Task: estimate the r²SCAN result for Al3CrZr2 [R-3m].
Answer: calculated density 4.94 g/cm3, energy above the lowest-energy combination of other phases 10 meV atom⁻¹, cohesive energy 4.75 eV atom⁻¹ and N(E_F) 0.60 per eV per atom

Task: estimate the optB88-vdW result for RhInS3 [R3m].
Answer: calculated E_g 0.8 eV

Task: estimate the r²SCAN result for B2O3 [I-43d].
Answer: ΔH_f -2.5 eV atom⁻¹
When B2O3 (amorphous) is measured, the formation enthalpy is -1245.2 kJ/mol (298 K).

Q: What does r²SCAN give for the (001) surface of SrBaSiO4 [P212121]?
A: The ionisation energy is 4.5 eV.

Q: What does r²SCAN give for Ni9Mg2Pr [R-3m] (remark: 4f moments left out)?
A: The net magnetization is 0.3 Bohr magnetons per atom.

Task: estimate the HSE06 result for Bi3SbS6 [P21/m].
Answer: calculated E_g 1.9 eV

Q: What does r²SCAN give for GaAl3P4 [P3m1]?
A: The mean atomic volume is 20 Å3/atom.

Task: estimate the r²SCAN result for the (110) surface of manganese silicon nitride (MnSiN2) [Pna21] (remark: may be polar).
Answer: specific surface energy 2.0 J m⁻²

Task: estimate the HSE06 result for Cu3Gd11CeBaO24 [P1].
Answer: mean atomic volume 14 Å3/atom

Q: What does r²SCAN give for YPd4Cu [I4/mmm]?
A: The shear modulus μ is 54 GPa and the modulus of elasticity in tension is 145 GPa.

Task: estimate the r²SCAN result for Hf5H4S2 [I4/mmm].
Answer: net magnetization 0.0 Bohr magnetons per atom

Q: What does r²SCAN give for Y20RbGe18Te2 [Cmmm]?
A: The calculated density is 5.71 g/cm3, the energy above the lowest-energy combination of other phases is 44 meV atom⁻¹, the cohesive energy is 4.85 eV atom⁻¹ and the N(E_F) is 0.47 per eV per atom.

Task: estimate the HSE06 result for YIn7O12 [R3].
Answer: calculated band gap including spin-orbit coupling 3.10 eV

Task: estimate the r²SCAN result for the (0001) surface of Hf9N4S8 [P-3m1].
Answer: specific surface energy 0.8 J m⁻²

Q: What does r²SCAN+U give for LiMn4P3O12 [Pnma]?
A: The shear modulus μ is 37 GPa and the modulus of elasticity in tension is 96 GPa.

Q: What does r²SCAN+U+rVV10 give for the (100) surface of alpha-copper(II) metavanadate [P-1]?
A: The specific surface energy is 0.8 J m⁻².

Q: What does HSEsol give for Sn2Ge3O8 [R-3m]?
A: The net magnetization is 0.0 Bohr magnetons per atom.

Q: What does r²SCAN give for the (10-2) surface of OsSi2P4 [P21]?
A: The specific surface energy is 1.4 J m⁻².

Q: What does r²SCAN give for LiMgAl3TiSi2O12 [P21]?
A: The net magnetization is 0.0 Bohr magnetons per atom.

Task: estimate the r²SCAN result for the (101) surface of NbLa3O7 [Cmcm] (remark: may be polar).
Answer: specific surface energy 1.1 J m⁻²

Task: estimate the r²SCAN result for BaLi2S2 [I4/mmm].
Answer: net magnetization 0.0 Bohr magnetons per atom

Q: What does HSE06 give for K16B8O21 [P1]?
A: The calculated E_g (direct) is 5.28 eV, the calculated density is 2.49 g/cm3 and the energy above the lowest-energy combination of other phases is 22 meV atom⁻¹.

Task: estimate the r²SCAN, against HSE06's band edges result for a lithium-for-zinc substitution (Li_Zn) in Zn2PI [I-42d].
Answer: acceptor level above the VBM 0.75 eV and min(E_T − E_V, E_C − E_T) for the deepest defect level 0.75 eV

Task: estimate the r²SCAN+U result for V4Ta4CrSr7O24 [P-42m].
Answer: calculated E_g 0.7 eV

Q: What does r²SCAN, at 300 K with vibrations give for anatase-type ZrO2 [I41/amd]?
A: The vibrationally corrected r²SCAN volume at 300 K is 14.43 Å3/atom.
In the lab, ZrO2 (P21/c) shows a volume of 11.70 Å³/atom (diffraction).

Q: What does r²SCAN+rVV10 give for the (11-22) surface of SrLiAs [P-6m2]?
A: The specific surface energy is 0.8 J m⁻².

Q: What does r²SCAN give for Al5Cu2Li3S10 [Pna21]?
A: The net magnetization is 0.0 Bohr magnetons per atom.

Task: estimate the r²SCAN result for AuNb2TaC2S [R3m].
Answer: mean atomic volume 14 Å3/atom

Task: estimate the r²SCAN+rVV10 result for TiCu2Cs2GeS6 [C2].
Answer: calculated E_g (direct) 1.36 eV

Task: estimate the r²SCAN result for ZrSrN2 [R-3m] (elements: metals).
Answer: minimum site-exchange energy of two unlike atoms 2.07 eV

Q: What does r²SCAN+rVV10 give for Th2CaN3 [P-3m1]?
A: The surface energy of the most stable facet and termination is 1.08 J m⁻² and the Φ (lowest-energy face, lowest-energy termination) is 2.46 eV.

Task: estimate the r²SCAN+rVV10 result for AgGaSe2 [P-4m2].
Answer: calculated E_g 0.4 eV
Experimentally, AgGaSe2 (I-42d) has a band gap of 1.79 eV.